DFT results

chalcopyrite ZnSiSb2, (110) surface plane, 6.4 Å thick layer by MS1 (remark: doubtful: it includes the strain energy of another functional's geometry) -> surface formation energy 0.64 J/m2
rhombohedral HfAuN (R-3m, no. 166), point defect Ag_Au, 1 of 8 replaced by GGA-PBEsol -> computed occupied-unoccupied gap 0.000 eV
LaPbSbO6 (P312) by r²SCAN -> lattice constant a 5.470 Å, c-axis length 5.180 Å
cubic perovskite BaFeO3, point defect Ni_Fe, 1 of 7 replaced by r²SCAN -> total spin moment per cell 24 μB
orthorhombic CsAgSe4 (P212121, no. 19), neutral point defect v_Se (next to 1 Ag and 1 Se), 24-atom supercell, referenced to the pure elements by HSE (remark: doubtful: it includes the strain energy of another functional's geometry) -> E_f 0.47 eV
Cu3Ti-type Cu3Sn by GGA-PBEsol -> cell volume per atom 13.8 Å³ per atom [expt.: volume = 14.05 Å³/atom (diffraction)]
monoclinic Ca3Mg3In8 (C2/m, no. 12), neutral point defect v_Ca (17-fold site), 28-atom supercell, referenced to the pure elements by GGA-PBEsol -> E_f 2.01 eV
triclinic Au2Cu13 (P-1, no. 2), (001) surface plane, 11.0 Å thick layer by r²SCAN -> D(E) averaged from about 0.2 eV below to about 0.2 eV above EF 0.312 states/eV per atom